PtCoO2 (space group R-3m) | TM | D(E) averaged from about 0.2 eV below to about 0.2 eV above EF: 0.148 states/eV per atom
Ag3P11 (space group Cm), at 1.5 GPa | HSE06 | computed smallest valence-to-conduction band gap at the same k-point: 1.892 eV
Li₂MoSe₄ (space group Fd3̄m, No. 227) | PET-OMAD-S (machine-learned potential) (remark: without LO-TO splitting) | highest phonon wavenumber at q = 0 (without LO–TO splitting): 389 cm-1
Na₂SiSe₃ (space group Cmc2₁, No. 36), +0.5% (001) biaxial strain | M08-HX | computed energy gap: 5.06 eV
KAg₃ZrSe₂S₂ (space group Cmm2, No. 35), +3% (001) biaxial strain | AM05 | hole effective mass (harmonic mean over directions): 0.893 m0
Mn₃Sn (space group Fm3̄m, No. 225), uniaxial strain ∥ [001]: -1.5% | OFR2 (remark: not the ground state) | D(E) averaged from about 0.2 eV below to about 0.2 eV above EF: 0.716 states/eV per atom | mean carrier speed at the Fermi energy: 2.329 10⁵ m/s | spin polarization near the Fermi level: 48.01 % | max. atomic spin moment ms: 3.048 μB | total energy per atom referenced to zero strain: -0.316 meV atom⁻¹ | longitudinal stress in uniaxial tension (+) or compression (−): -0.309 GPa; vs measured: unstrained Mn3Sn (P63/mmc): ordered moment = 3 μB (for Mn, by neutron diffraction)
CaCd (space group Pnma, No. 62), keeping the CaZn lattice | optPBE-vdW | D(E) averaged from about 0.2 eV below to about 0.2 eV above EF: 0.796 states/eV per atom
Co₃Ga₂Al (space group I4/mmm, No. 139), I4/mmm-ordered, unlike-pair fraction 56% | r²SCAN | density ρ: 8.332 g/cm3 | average nearest-neighbor distance ⟨dNN⟩: 2.450 Å | a: 4.008 Å | lattice parameter c: 17.04 Å
trimanganese silicide (space group Pm3̄n, No. 223), at a pressure of 8 GPa | OFR2 | total magnetic moment per atom: 0.50 μB per atom
Ba₄Hg₂AsP₃ (space group P1, No. 1), Cm-ordered, unlike-pair fraction 31% | MACE-MPA-0 (machine-learned potential) | relative energy vs. the Cm ordering with 44% heteroatomic pairs: 6.731 meV atom⁻¹
C2H4P4 (space group Cc) | TM (remark: doubtful: it includes the strain energy of another functional's geometry) | E_form: 0.12 eV atom⁻¹
Mg₂Be₃S₄Se (space group Imm2, No. 44) | PBEsol | hole effective mass (harmonic mean over directions): 0.733 m0
Ga2AlNAs2 (space group P-3m1) | PET-OMAD-S (machine-learned potential) (remark: doubtful: the cell is unstable against strain in DFT) | elastic stiffness coefficient c11: 113.9 GPa | elastic stiffness coefficient c12: 113.5 GPa | elastic stiffness coefficient c13: 63.84 GPa | elastic stiffness coefficient c33: 152.3 GPa | elastic stiffness coefficient c44: 49.42 GPa
C₁₂H₁₁Cl₃CoN₆ (space group P1̄, No. 2), at a pressure of 0.5 GPa | r2SCAN+D3(BJ) | computed energy gap: 1.94 eV
Hf₃Si₃N₈ (space group R3, No. 146), +3% (0001) biaxial strain | PBEsol | (0001) out-of-plane strain: -1.450 %
cubic potassium cadmium fluoride, keeping the RbCdF₃ lattice | HSE06 | average nearest-neighbor distance ⟨dNN⟩: 2.413 Å | mean distance between the potassium site and the 12 closest atoms: 3.152 Å